Simulation summary

Compound  Symmetry  System  Method  Remark  Atomic volume [Å^3/atom]  measured
Ni3In2Te2  C2/m  -  r2SCAN  -  19.4  -
Fe2Pd3Ni3  Pmmm  -3% biaxial strain in the (001) plane  PBEsol  -  12.0  -
PbSi4O9  C2  -  HSE06  -  11.1  -
ordered W2.5Mo0.5Ni  P-4m2  -  EAM (force field)  -  15.5  -
HfSiGe2O8  C2/m  C2/m order with 67% unlike pairs  HSE06  -  9.6  -
AsNiO3  Pnma  -  r2SCAN  not the ground state; doubtful: the cells may be in different spin or electronic states, so their differences needn't come from the stated change  10.5  -
V6MnCo  Cmmm  at 10 GPa  r2SCAN+rVV10  -  11.7  -
InGa3AsSb3  Pmm2  -  PET-MAD-S 1.6 (machine-learned potential)  -  28.7  -
C7H7ClO4  P-1  -  rVV10  -  10.0  volume 10.36 Å³/atom (120 K, diffraction)
Zr2Ni4GaSb  P-3m1  +2% uniaxial strain along [1-100]  PBEsol  -  15.0  -
hafnium indium carbide MAX phase  -  -  r2SCAN  -  17.5  -
HfZr2O  C2  at 3 GPa  CHGNet 0.3.0 (machine-learned potential)  -  17.5  -
Ti3MoGa2  Cmmm  -  HSE06  -  15.5  -
BeCu2PbSe4  Fmm2  -  MACE-MPA-0 (machine-learned potential)  -  22.8  -
Ta2SnSe4  Imm2  +3.6% biaxial strain in the (100) plane  SevenNet-0 (machine-learned potential)  -  25.6  -
YZnSn  P63/mmc  -  r2SCAN  -  22.5  -
Al2B6N5P3  P3m1  -2% uniaxial strain along [1-100]  SevenNet-0 (machine-learned potential)  -  9.2  -
Ti2Cu3  I4/mmm  -1% biaxial strain in the (001) plane  EAM (force field)  doubtful: it relaxed to a cell whose proportions differ from the given one's by over 8%  14.2  unstrained Ti2Cu3 (I4/mmm): volume 13.77 Å³/atom (diffraction)
ordered Ba0.75Ca0.25S  Pm-3m  -  SevenNet-l3i5 (machine-learned potential)  -  31.6  -
CaAu5Si2  Immm  +0.5% uniaxial strain along [010]  PET-MAD-S 1.6 (machine-learned potential)  -  19.0  -
In6PAs2Sb3  Cm  -  PET-OMat-S (machine-learned potential)  -  32.5  -
RhNiAgIn3  Amm2  -2% biaxial strain in the (001) plane  BEEF-vdW  -  17.7  -
AgFe2SbTe4  C2  -  PBEsol  -  29.0  -
WSSe  P3m1  P3m1 order with 13% unlike pairs  r2SCAN+D3(BJ)  -  19.2  -
Ag6Si  P4/mmm  -  PBEsol  -  17.1  -
Y4Zn4AlPb  P4/m  -1.6% biaxial strain in the (100) plane  PET-MAD-S 1.6 (machine-learned potential)  -  21.8  -
YNiCu  Pmma  -  r2SCAN  -  17.7  -
LiSc2BiO6  R3  R3 order with 25% unlike pairs  r2SCAN  -  11.9  -
Mo4Cu3O12  Im-3  -  SevenNet-0 (machine-learned potential)  -  11.5  -
Co2NiIr2Al5  P-1  P-1 order  r2SCAN  -  12.3  -
HgWO4 (mercury tungstate)  Cmcm  -  PET-OMAD-S (machine-learned potential)  -  13.4  HgWO4 (C2/c): volume 13.47 Å³/atom (295 K, diffraction)
ordered AuAlS1.5Te0.5  C2  -  HSE06  doubtful: two programs disagree under PBEsol  23.5  -